First-principles data

compound	symmetry	case	lab value	theory	ionization potential (IP) [eV]
zinc-blende BP	F-43m	(110) surface, 9.6 Å film	-	DFT (PBEsol)	5.56
Pb2SSe (110)	P4/mmm, tetragonal	9.0 Å thick film	-	DFT (PBEsol)	4.36
indium(III) antimonide (InSb)	Pa-3, cubic	(001) facet, 7.9 Å thick film	InSb (F-43m): ionisation energy = 4.8 eV (photoemission threshold)	DFT (PBE)	4.41
titania(B)	C2/m, monoclinic	(100) facet, 11.6 Å thick film	TiO2 (phase not stated): ionisation energy = 7.3 eV	DFT (PBEsol)	6.09
As2Se2S	-	two-dimensional crystal	-	revTPSS	5.37
barium zinc oxysulfide (BaZnOS)	Cmcm, orthorhombic	(100) facet, 9.8 Å thick film	-	revTPSS	4.53
CdZnSe2 (11-20)	R3m, rhombohedral	8.4 Å thick film	-	rSCAN	6.09
Cd2HgSeTe2 (11-20)	P3m1, trigonal	9.0 Å thick film	-	hybrid DFT (HSE06)	5.80
RbSn3 (0001)	P63/mmc, hexagonal	10.7 Å thick film	-	DFT (PBEsol)	3.59
cubic indium(III) phosphide (110)	F-43m, cubic	4.2 Å thick film	ionisation energy = 5.68 eV (single crystal, (110) face, photoelectric threshold)	DFT (PBE)	5.40
zinc-blende GaP	F-43m	(110) surface, 7.8 Å film	ionisation energy = 6.01 eV ((110) face)	HSE06@PBE	5.82
CaAl2PbSi	P3m1	(11-20) surface, 4.3 Å film	-	PBE+D3(BJ)	4.25
cadmium metastannate (CdSnO3)	C2/m, monoclinic	(100) facet, 11.6 Å thick film	-	DFT (PBE)	6.89
HfSiO4	I41/amd	(110) surface, 9.4 Å film	-	AM05	7.82
Hg5Se4Te (100)	I-4m2, tetragonal	4.4 Å thick film	-	DFT (LDA)	5.35
orthorhombic germanium monosulfide	-	two-dimensional crystal, 3 ML	GeS (orthorhombic (GeS-type, Pnma)): ionisation energy = 5.7 eV (photoemission)	rev-vdW-DF2	5.10
SrPbCl4	-	slab model of the (11-20) surface, thickness ≈ 8 Å, indexed as {110} in the underlying cubic cell	-	DFT (PBE)	6.27
cuprite-type silver(I) oxide (111)	-	5.4 Å thick film	-	WC	5.35
BiSbSe3 (100)	Pnma, orthorhombic	5.8 Å thick film	-	hybrid DFT (HSE06)	5.81
cubic indium(III) nitride (110)	-	8.8 Å thick film	-	DFT (PBEsol)	5.27
zincblende SnGe (110)	-	H-terminated 4.3 Å slab	-	DFT (r2SCAN)	5.04
KNaH2 (110)	P4/mmm, tetragonal	12.8 Å thick film	-	rSCAN	3.96
zinc germanium nitride (ZnGeN2)	P3m1, trigonal	(11-20) facet, 9.6 Å thick film	-	DFT (PBE)	5.13
Ge4SeS3	-	two-dimensional crystal	-	WC	4.60